{"formula": "germanium monosulfide (GeS)", "sg": "R3m", "case": "(11-20) slab, 5.6 Å thick", "xc": "BLYP", "conduction band minimum below the vacuum level [eV]": 3.8, "experiment": "GeS (Pnma): electron affinity = 4.11 eV (photoemission ionisation energy minus band gap)"}
{"formula": "PbFCl-type calcium hydride bromide", "case": "ultrathin sheet, 3-layer", "xc": "HSE06@PBE", "conduction band minimum below the vacuum level [eV]": 2.1}
{"formula": "HfZrO4", "sg": "P2/c", "case": "(001) slab, 5.3 Å thick", "xc": "HSE06@PBE", "conduction band minimum below the vacuum level [eV]": 1.6}
{"formula": "GaAlAs2", "sg": "Cm", "case": "(010) slab, 7.9 Å thick", "xc": "HSE06@PBE", "conduction band minimum below the vacuum level [eV]": 3.5}
{"formula": "Zn2HfSnO6", "sg": "P21/c", "case": "(010) surface, 8.0 Å film", "xc": "DFT (LDA)", "conduction band minimum below the vacuum level [eV]": 4.6}
{"formula": "chalcopyrite zinc tin antimonide", "case": "(110) slab, 8.9 Å thick", "xc": "DFT (r2SCAN)", "conduction band minimum below the vacuum level [eV]": 4.5}
{"formula": "PtSnSe", "sg": "P213", "case": "(001) surface, 9.5 Å film", "xc": "DFT (PBE)", "conduction band minimum below the vacuum level [eV]": 4.6}
{"formula": "gallium phosphate (GaPO4)", "sg": "I-4", "case": "(100) slab, 9.9 Å thick", "xc": "DFT (PBE)", "conduction band minimum below the vacuum level [eV]": 5.1}
{"formula": "Zn3Hg2SeTe4", "sg": "Imm2", "case": "(010) slab, 6.5 Å thick", "xc": "PBE+D3", "conduction band minimum below the vacuum level [eV]": 3.7}
{"formula": "zinc oxide (ZnO)", "case": "(10-10) slab, 5.6 Å thick", "xc": "HSE06@PBE", "conduction band minimum below the vacuum level [eV]": 4.4, "experiment": "electron affinity = 4.6 eV ((10-10) face)"}
{"formula": "calcium iodide (CaI2)", "sg": "Pnnm", "case": "(001) slab, 6.8 Å thick", "xc": "HSE06@PBE", "conduction band minimum below the vacuum level [eV]": 2.0}
{"formula": "HgCd2SeTe2", "sg": "Imm2", "case": "(010) slab, 4.6 Å thick", "xc": "DFT (r2SCAN)", "conduction band minimum below the vacuum level [eV]": 3.8}
{"formula": "AlSc5N6", "sg": "C2/m", "case": "(100) slab, 20.1 Å thick", "xc": "DFT (PBE)", "conduction band minimum below the vacuum level [eV]": 3.3}
{"formula": "GeSb2Se2Te2", "sg": "R3m", "case": "ultrathin sheet, 1-layer-thick film", "xc": "rev-vdW-DF2", "remark": "doubtful", "conduction band minimum below the vacuum level [eV]": 5.3}
{"formula": "Ge2SeS", "sg": "Pmc2_1", "case": "ultrathin sheet, 2-layer", "xc": "rev-vdW-DF2", "remark": "doubtful", "conduction band minimum below the vacuum level [eV]": 3.6}
{"formula": "Rh2O3(II)-type indium oxide", "case": "(010) slab, 5.5 Å thick", "xc": "DFT (r2SCAN)", "conduction band minimum below the vacuum level [eV]": 5.4, "experiment": "In2O3 (Ia-3): electron affinity = 4.5 eV"}
{"formula": "α-cristobalite SiO2", "sg": "P41212", "case": "(001) surface, 8.9 Å film", "xc": "DFT (PBE)", "conduction band minimum below the vacuum level [eV]": 4.5, "experiment": "SiO2 (amorphous): electron affinity = 0.9 eV (300 K, approximate)"}
{"formula": "InBiTe3", "sg": "C2/m", "case": "ultrathin sheet, 2-layer", "xc": "PBEsol+D3(BJ)", "remark": "doubtful: the cells may differ in a second way, such as a distortion that only some of them made, so their differences needn't come from the stated change", "conduction band minimum below the vacuum level [eV]": 5.1}
{"formula": "CuPt-ordered Ga2AsSb", "sg": "R3m", "case": "(11-20) surface, 10.6 Å film", "xc": "DFT (PBE)", "conduction band minimum below the vacuum level [eV]": 4.2}
{"formula": "zinc germanium nitride (ZnGeN2)", "sg": "R3m", "case": "(11-20) slab, 9.5 Å thick", "xc": "PBE+D3", "conduction band minimum below the vacuum level [eV]": 4.8}
{"formula": "BiRb3", "sg": "P6_3/mmc", "case": "(0001) slab, 17.4 Å thick", "xc": "DFT (r2SCAN)", "conduction band minimum below the vacuum level [eV]": 1.8}
{"formula": "alumina (Al2O3)", "sg": "R-3", "case": "(11-20) slab, 4.8 Å thick", "xc": "r2SCAN+D4", "conduction band minimum below the vacuum level [eV]": 3.1, "experiment": "Al2O3 (phase not stated): electron affinity = 1.35 eV"}
{"formula": "SO6I2", "sg": "C2/c", "case": "ultrathin sheet, 2-layer", "xc": "PBE+D3(BJ)", "conduction band minimum below the vacuum level [eV]": 5.3}
{"formula": "Mo4Se7S", "sg": "R3m", "case": "ultrathin sheet, 1-layer-thick film", "xc": "HSE06@PBE", "remark": "doubtful", "conduction band minimum below the vacuum level [eV]": 3.4}